DFT results

In experiments on BaMnO3 (P63/mmc), the ordered moment is 1.31 μB (for Mn, 1.7 K, neutron powder diffraction).
Q: What does DFT-PBEsol give for BaMnO₃ in R3m, No. 160?
A: The maximum atom-resolved spin moment is 2.528 μ_B.

Q: What does PBE+U give for CdCrNiO4 in Cmcm?
A: The maximum atom-resolved spin moment is 2.000 μ_B.

Q: What does DFT-PBE give for β-TiCl₃?
A: The maximum atom-resolved spin moment is 0.164 μ_B.

Q: What does DFT (LDA) give for Ti₃VO₈ in Cm, No. 8 ((001) biaxial strain, ε = -3%)?
A: The maximum atom-resolved spin moment is 0.926 μ_B.

Q: What does PBE+U give for Sr₅Co₂CrO₁₀ in Cm, No. 8?
A: The maximum atom-resolved spin moment is 2.900 μ_B.

Q: What does DFT (LDA) give for K₃CrF₆ in Fm-3m, No. 225?
A: The maximum atom-resolved spin moment is 2.955 μ_B.

Q: What does DFT-r2SCAN give for Na₃Li₂NiO₄ in Pmn2₁, No. 31?
A: The maximum atom-resolved spin moment is 1.870 μ_B.

Task: estimate the DFT-PBEsol result for Mn2ZrGeO6 in R3.
Answer: maximum atom-resolved spin moment 4.322 μ_B

Q: What does PBE+U give for Li2MnF6 in P-31c?
A: The maximum atom-resolved spin moment is 2.958 μ_B.

Q: What does TPSS give for Mg₃FeF₈ in Cmmm, No. 65 (+5.4% shear deformation between [010] and [100])?
A: The maximum atom-resolved spin moment is 3.417 μ_B.

Task: estimate the PBE+U result for Na₃Gd₃ZnSb₄ in Cmc2₁, No. 36.
Answer: maximum atom-resolved spin moment 7.010 μ_B

Task: estimate the rev-vdW-DF2 result for Ge₂TiSbTe₅ in P3m1, No. 156 (-1% strain applied along the [11-20] axis).
Answer: maximum atom-resolved spin moment 0.810 μ_B, strain-induced change in total energy 0.573 meV/atom and uniaxial stress (+ tensile, − compressive) -0.571 GPa

Task: estimate the DFT-PBEsol result for EuSrTi2O6 in I-42m (+2% biaxial strain in the (100) plane).
Answer: maximum atom-resolved spin moment 6.433 μ_B, strain-induced change in total energy 9.903 meV/atom and average in-plane stress (σxx + σyy)/2 (tensile > 0) 6.870 GPa

Task: estimate the DFT-PBE result for V₄Ni₄SnSi₃ in P-43m, No. 215 (-0.8% strain applied along the [111] axis).
Answer: maximum atom-resolved spin moment 1.200 μ_B, strain-induced change in total energy 0.583 meV/atom and uniaxial stress (+ tensile, − compressive) -1.569 GPa

Task: estimate the HSE03 result for MnZnOS in P3m1, No. 156.
Answer: maximum atom-resolved spin moment 4.561 μ_B

Task: estimate the optB88-vdW result for NaFeSn2O6 in C2/c (-0.8% biaxial strain in the (001) plane) (remark: not the ground state).
Answer: maximum atom-resolved spin moment 4.023 μ_B

Task: estimate the DFT-PBE result for MnHg₂S₃ in I-4m2, No. 119 (+1.5% biaxial strain parallel to (100), zero out-of-plane strain).
Answer: maximum atom-resolved spin moment 4.337 μ_B

Task: estimate the r2SCAN+rVV10 result for CoZnO₂ in P1, No. 1.
Answer: maximum atom-resolved spin moment 2.388 μ_B

As measured, unstrained Cr2S3 (β, R-3) has an ordered moment of 1.72 μB (for Cr, 4.2 K, Cr I site).
Task: estimate the DFT-PBE result for Cr2S3 in R-3 (on the lattice of Cr2Se3).
Answer: maximum atom-resolved spin moment 2.965 μ_B

Task: estimate the DFT-r2SCAN result for MnPbSnO5 in C2/m.
Answer: maximum atom-resolved spin moment 2.820 μ_B

Task: estimate the PBE+U result for Mg2CrP2O9 in Iba2.
Answer: maximum atom-resolved spin moment 2.240 μ_B

Q: What does DFT-r2SCAN give for SrTi2ZrO6 in P4/mmm (remark: doubtful)?
A: The maximum atom-resolved spin moment is 0.014 μ_B.

Task: estimate the PBE+U result for Cs2Ti3MnO9 in C2/m.
Answer: maximum atom-resolved spin moment 3.090 μ_B

Task: estimate the DFT-r2SCAN result for KFeTe₂O₆ in P6₃mc, No. 186.
Answer: maximum atom-resolved spin moment 4.160 μ_B

Task: estimate the DFT-PBE result for Mn2SSe in P-6m2 (+2% uniaxial strain along [1-100], other dimensions held).
Answer: maximum atom-resolved spin moment 3.636 μ_B

Task: estimate the DFT-PBE result for Zr₉Mn₄P in Cmcm, No. 63.
Answer: maximum atom-resolved spin moment 1.770 μ_B

When unstrained NiCl2 (R-3m) is measured, the ordered moment is 2.11 μB (for Ni).
Q: What does rev-vdW-DF2 give for CdCl2-type NiCl₂ ((0001) biaxial strain, ε = +2%)?
A: The maximum atom-resolved spin moment is 1.429 μ_B, the strain-induced change in total energy is 4.941 meV/atom and the average in-plane stress (σxx + σyy)/2 (tensile > 0) is 2.263 GPa.

Experiment gives Ni2GeO4 (spinel, Fd-3m) an ordered moment of 2.2 μB (for Ni, neutron diffraction).
Task: estimate the mBJ result for spinel Ni₂GeO₄ (moments aligned ferromagnetically).
Answer: maximum atom-resolved spin moment 1.772 μ_B

Task: estimate the HSEsol result for Sr₂RuSnO₆ in I4/m, No. 87 (external pressure of 2.5 GPa).
Answer: maximum atom-resolved spin moment 1.185 μ_B

Q: What does DFT-PBEsol give for Co₈Si₃Ge in Pm, No. 6 (alternating spin-up and spin-down (010) planes) (remark: doubtful)?
A: The maximum atom-resolved spin moment is 0.000 μ_B and the spin polarisation near the Fermi level is -7.70 %.

Q: What does PBE+U give for CaCo₂Si₂O₈ in P1, No. 1?
A: The maximum atom-resolved spin moment is 3.070 μ_B.

Task: estimate the revPBE result for MgNiTi₂O₆ in R3, No. 146.
Answer: maximum atom-resolved spin moment 1.512 μ_B